Computed values

Q: What does HSE give for a ZnTe(11-20) slab (P6_422) (d_slab = 5.0 Å)?
A: The electron affinity is 3.47 eV.
Experiment gives ZnTe (F-43m) an electron affinity of 3.53 eV.

Q: What does PET-MAD-S 1.6 (machine-learned potential) give for Ru2BiPb3 (C2/m) (remark: doubtful: the cell and its end members may not have kept one structure)?
A: The energy of mixing ΔE_mix (reference states: RuBi2 and RuPb2, both in space group Pnnm) is 38.79 meV per atom.

Q: What does GGA-PBEsol give for a MnFe2Ni(11-20) slab (P-6m2) (d_slab = 7.3 Å) (remark: doubtful)?
A: The work function Φ is 4.27 eV.

Q: What does r²SCAN give for Nb6Mo5Mn (Immm)?
A: The volume per atom is 16.3 A^3/atom.

Q: What does DD-RSH-CAM give for Pd on the Nb site (Pd_Nb) in double perovskite Sr2AlNbO6 (1 out of 4)?
A: The calculated largest gap near E_F is 4.089 eV, the calculated E_LUMO − E_HOMO is 0.000 eV, the total spin moment per cell is 1 μB and the maximum spin magnetic moment on a single atom is 0.084 μB.

Task: estimate the r²SCAN result for Cu3AgO4 (Pmmm).
Answer: volume per atom 11.6 A^3/atom

Task: estimate the r²SCAN result for a FeCo6Ga3(010) slab (P2_1/m) (d_slab = 6.0 Å).
Answer: surface energy per unit area 1.91 J/m2

Task: estimate the DFT-LDA result for a neutral P vacancy (4-fold site) in K2P3 (Fmmm) (30-atom cell).
Answer: total spin moment per cell 0.998 μB and maximum spin magnetic moment on a single atom 0.279 μB

Q: What does GGA-PBEsol give for Ru12Al2Ga (I4/m)?
A: The formation energy is -0.04 eV atom⁻¹.

Q: What does GGA-PBEsol give for the (010) surface of Ag6ZnGa5 (C2/m) (8.7 Å film)?
A: The work function Φ is 4.33 eV.

Q: What does MACE-MPA-0 (machine-learned potential) give for NbRuSi (P-62m)?
A: The volume per atom is 14.8 A^3/atom.

Task: estimate the HSEsol result for Hf3AlCN (P-3m1).
Answer: DOS near E_F (about ±0.4 eV) 0.282 states/eV per atom

Task: estimate the HSE result for Bi substituting for Te (site 3 of 3) in Pb2SeTe (Pm) (1 in 6).
Answer: calculated largest gap near E_F 0.522 eV and calculated E_LUMO − E_HOMO 0.000 eV
Experimentally, undoped PbSe0.5Te0.5 (alloy, Fm-3m) has a band gap of 0.3 eV (300 K, optical gap).

Task: estimate the vdW-DF-cx result for the (010) surface of Al5P4Sb (Cm) (7.9 Å film).
Answer: valence band maximum below the vacuum level 5.57 eV

Q: What does HSE12s give for a NiAs-type NbS(10-10) slab (P6_3/mmc) (d_slab = 11.3 Å)?
A: The work function Φ is 3.99 eV.

Q: What does r2SCAN+rVV10 give for the (100) surface of Pb4SnS5 (I4/m) (13.9 Å film)?
A: The electron affinity is 3.95 eV.

Task: estimate the PET-OMat-S (machine-learned potential) result for a neutral Pt antisite on the Se site (Pt_Se) in Ti3PtSe6 (R-3) (30-atom supercell, elemental reference states).
Answer: E_f 1.39 eV

Task: estimate the GGA-PBEsol result for the (11-20) surface of MgGa (P-6m2) (4.7 Å film) (remark: doubtful).
Answer: work function Φ 3.89 eV

Task: estimate the HSEsol result for ordered Ge0.5Si2.5C (P3m1).
Answer: calculated E_g 0.00 eV

Task: estimate the PET-OMat-S (machine-learned potential) result for CrFe8Ga3 (P1) (two solute atoms far from each other).
Answer: pair interaction energy E_int (negative values indicate attraction) -0.039 eV

Task: estimate the HSE12s result for an ordered Bi2S2.5Se0.5(010) slab (C2/m) (d_slab = 4.0 Å).
Answer: calculated E_g 2.05 eV

Q: What does DFT-LDA give for ordered Zr2CTe0.5Se0.5 (P-6m2) (remark: doubtful: it includes the strain energy of another functional's geometry)?
A: The formation energy is -1.17 eV atom⁻¹.

Task: estimate the HSE result for a neutral vacant Ga site (Va_Ga) in Ca2GaBi4 (I4/mmm) (cell size N_atoms = 28) (remark: doubtful).
Answer: DOS near E_F (about ±0.4 eV) 0.390 states/eV per atom

Task: estimate the optPBE-vdW result for a neutral Sn antisite on the Au site (Sn_Au) in AuSn3 (C2) (cell size N_atoms = 32).
Answer: DOS near E_F (about ±0.4 eV) 0.461 states/eV per atom

Q: What does DFT-LDA give for a neutral Al antisite on the Co site (Al_Co) (14-fold site) in FeCoAl (P3m1) (cell size N_atoms = 36)?
A: The DOS near E_F (about ±0.4 eV) is 0.770 states/eV per atom, the spin polarization near E_F is -4.62 %, the total spin moment per cell is 26.92 μB and the maximum spin magnetic moment on a single atom is 2.478 μB.

Q: What does rev-vdW-DF2 give for a (001) film of RhPt3In (t_film ≈ 8 Å, surface ∥ parent {110}_tet)?
A: The DOS near E_F (about ±0.2 eV) is 1.096 states/eV per atom.

Q: What does GGA-PBEsol give for an antifluorite K2Po(111) slab (d_slab = 4.8 Å)?
A: The valence band maximum below the vacuum level is 3.43 eV.

Task: estimate the TM result for an ordered Ta0.5Nb0.5W0.5Mo0.5(110) slab (P4mm) (d_slab = 11.3 Å).
Answer: DOS near E_F (about ±0.2 eV) 0.823 states/eV per atom

Task: estimate the DFT-LDA result for a sheet of ordered Ga0.5Al0.5Se0.5S0.5 (P3m1) (number of layers: 1).
Answer: cleavage energy E_cl 0.15 J/m2

Q: What does DFT-LDA give for the neutral N interstitial (N_i) in NaTi2O4 (Fd-3m) (28-atom supercell, elemental reference states) (remark: doubtful: it includes the strain energy of another functional's geometry)?
A: The E_f is 1.59 eV.

Q: What does rVV10 give for Ca6SO2Cl6 (P-31m)?
A: The volume per atom is 22.7 A^3/atom.

Task: estimate the MACE-MPA-0 (machine-learned potential) result for TaPt (P4/nmm) (remark: without LO-TO splitting).
Answer: highest-frequency Γ mode without LO–TO splitting 143 cm-1